When beta-GaS in P63/mmc is calculated with GW (G₀W₀@PBE), the calculated band gap Eg is 2.36 eV. When GaS (P63/mmc) is measured, the band gap is 2.59 eV (hexagonal, indirect). We ran DFT-LDA on β-BiI (+2.4% (100) biaxial strain) (remark: doubtful: the gap is so narrow that the bands may be inverted) and found that its electron effective mass m* is 0.10 m_0. In experiments on BiI (C2/m), the electron mass is 0.15 m_e (2.6e+18 carriers per cm³, in the basal plane, Shubnikov-de Haas cyclotron mass). We ran HSE06@PBE on SnGeSi10 in Cm (-3% biaxial strain in the (100) plane) and found that its calculated band gap Eg is 0.77 eV. When SnMnCu2Se4 in Fmm2 is calculated with DFT (PBE), the calculated band gap Eg is 0.00 eV. Experiment gives SnMnCu2Se4 (kesterite, I-4) a band gap of 0.88 eV (direct). We ran DFT (PBE) on GaInCu2O4 in Pmma (+4.5% [001] uniaxial strain) and found that its unit-cell parameter a is 11.53 Å, its b-axis length is 3.144 Å, its unit-cell parameter c is 5.806 Å, its theoretical density is 5.926 g cm⁻³, its avg. NN distance rNN is 1.926 Å and its distance from copper to the closest atom in its first coordination shell is 1.860 Å. When VTiCN in R3m (+2% uniaxial strain along [1-100]) is calculated with PET-OMat-S (machine-learned potential), the total energy per atom referenced to zero strain is 4.191 meV per atom and the σ_uniaxial (tensile > 0) is 7.194 GPa. When Tl2Cr3Se6O18 in P1 is calculated with PBE+U, the cell volume per atom is 16.6 Å3/atom. We ran r2SCAN meta-GGA on Ga5InN6 in Cm and found that its cell volume per atom is 12.1 Å3/atom. When GaIn2Sb3 in P3m1 is calculated with DFT (PBEsol), the cell volume per atom is 32.6 Å3/atom. When CrGeO3 in R-3 is calculated with MACE-MPA-0 (machine-learned potential) (remark: doubtful: it relaxed to a cell whose proportions differ from the given one's by over 8%; without LO-TO splitting), the maximum zone-center phonon frequency (no LO-TO splitting) is 518 cm-1. When ordered Al0.5Ga0.5As in Cm (ordered Cm structure with 50% unlike-atom pairs) is calculated with PET-OMat-S (machine-learned potential), the energy relative to the Cm ordering with 44% unlike pairs is 0.057 meV per atom. We ran r2SCAN meta-GGA on ordered In0.5Ga0.5N in P-6m2 and found that its cell volume per atom is 13.2 Å3/atom. When ordered Sn0.5Si0.5O2 in P21 is calculated with r2SCAN meta-GGA, the cell volume per atom is 17.8 Å3/atom. When Sn4Cu4AgAu3 in Amm2 is calculated with r2SCAN meta-GGA, the calculated band gap Eg is 0.00 eV. We ran GFN1-xTB (tight binding) on Al4P3As in Pm and found that its cell volume per atom is 21.4 Å3/atom. We ran DFT (PBEsol) on TaTi3Si4 in Pmmm (-3% uniaxial strain along [001], other dimensions held) and found that its near-Fermi-level density of states (DOS, window half-width ≈ 0.2 eV) is 0.595 states/eV per atom and its σ_uniaxial (tensile > 0) is -8.829 GPa. We ran PBE+D3(BJ) on Na2H3CO4F in P21/m (+2% biaxial strain in the (010) plane) and found that its electron effective mass m* is 0.59 m_0. When a two-dimensional structure of GaInS3 (keeping the InGaSe3 lattice) is calculated with PBEsol+SOC (remark: doubtful), the E_vac − E_VBM is 7.06 eV. We ran MACE-MPA-0 (machine-learned potential) on TiHfPb2O6 in P4mm and found that its lowest zone-center optical phonon frequency (negative if imaginary) is 18.29 cm-1. We ran DFT (PBE) on body-centered cubic Mo (relaxed from Fmmm) and found that its cell volume per atom is 15.8 Å3/atom. Experimentally, Mo (Im-3m) has a volume of 15.57 Å³/atom (diffraction). When Ga10P8SbAs in Pm is calculated with DFT (PBE), the cell volume per atom is 22.0 Å3/atom. When NiPS3 in C2/m is calculated with rVV10, the lowest zone-center optical phonon frequency (negative if imaginary) is 106.4 cm-1. When CuSe in P42/mmc is calculated with r2SCAN meta-GGA, the near-Fermi-level density of states (DOS, window half-width ≈ 0.2 eV) is 0.359 states/eV per atom and the mean Fermi velocity ⟨vF⟩ is 7.214 10⁵ m/s. When a two-dimensional structure of PbO (keeping the SnO lattice) is calculated with DFT-LDA, the EA is 1.85 eV.